* La$_{2}$CrNiO$_{6}$ (R$\bar{3}$, no. 148): PBEsol+SOC mean density of states in a window of roughly ±0.2 eV centred on E$_{F}$ 0.594 states/eV per atom, largest single-site spin moment (m$_{max}$) 2.071 μB, maximum absolute site-resolved orbital moment m$_{orb}$ 0.118 μB
* AgGa2Zn5 (I4/mmm): HSE03 (remark: doubtful) mean density of states in a window of roughly ±0.2 eV centred on E$_{F}$ 0.264 states/eV per atom
* Cu5In (C2/m), -3% biaxial strain in the (001) plane: HSE06 mean density of states in a window of roughly ±0.2 eV centred on E$_{F}$ 0.232 states/eV per atom, E$_{strain}$ 17.79 meV/atom, mean in-plane stress σ$_{∥}$ (positive = tensile) -7.651 GPa
* Au$_{4}$SrAs$_{2}$ (R$\bar{3}$m, no. 166): PBEsol+D3(BJ) mean density of states in a window of roughly ±0.2 eV centred on E$_{F}$ 0.225 states/eV per atom
* ordered Mg$_{1.5}$Zn$_{0.5}$Au (Cmmm, no. 65): r2SCAN mean density of states in a window of roughly ±0.2 eV centred on E$_{F}$ 0.268 states/eV per atom, orientationally averaged unscreened plasma frequency 8.037 eV, ρ$_{0λ}$ averaged over transport directions 10.05 10⁻¹⁶ Ω m²
* La$_{2}$CuGaAl$_{6}$ (P4mm, no. 99): HISS (remark: doubtful) mean density of states in a window of roughly ±0.2 eV centred on E$_{F}$ 0.289 states/eV per atom
* Zr$_{2}$PdPt$_{3}$Al$_{2}$ (P3m1, no. 156), on the lattice of Zr2PdNi3Al2: PBEsol mean density of states in a window of roughly ±0.2 eV centred on E$_{F}$ 0.525 states/eV per atom
* PtNi (R$\bar{3}$m, no. 166): r²SCAN+rVV10 mean density of states in a window of roughly ±0.2 eV centred on E$_{F}$ 0.625 states/eV per atom, avg. Fermi velocity v$_{F}$ 5.516 10⁵ m/s, spin polarization near the Fermi level -42.95 %, largest single-site spin moment (m$_{max}$) 0.981 μB [expt.: Ni0.5Pt0.5 (alloy, Fm-3m): ordered moment = 0.28 μB (for Ni, magnetic diffuse neutron scattering)]
* Sb$_{2}$Ga$_{2}$AlN$_{5}$ (R3m, no. 160): r²SCAN+rVV10 mean density of states in a window of roughly ±0.2 eV centred on E$_{F}$ 0.501 states/eV per atom
* GeZr$_{3}$C$_{3}$Sn (Pmm2, no. 25): rVV10 mean density of states in a window of roughly ±0.2 eV centred on E$_{F}$ 0.481 states/eV per atom
* Mn$_{7}$Pd (Im$\bar{3}$m, no. 229): HSE06 mean density of states in a window of roughly ±0.2 eV centred on E$_{F}$ 0.461 states/eV per atom, spin polarization near the Fermi level -53.76 %, G$_{H}$ 42.03 GPa, VRH-averaged elastic modulus E 105.4 GPa, elastic stiffness constant C$_{11}$ 94.35 GPa, elastic stiffness constant C$_{12}$ 59.98 GPa
* Pb$_{4}$CGe$_{3}$ (P$\bar{4}$m2, no. 115), +1.5% biaxial strain in the (001) plane: LAK mean density of states in a window of roughly ±0.2 eV centred on E$_{F}$ 0.230 states/eV per atom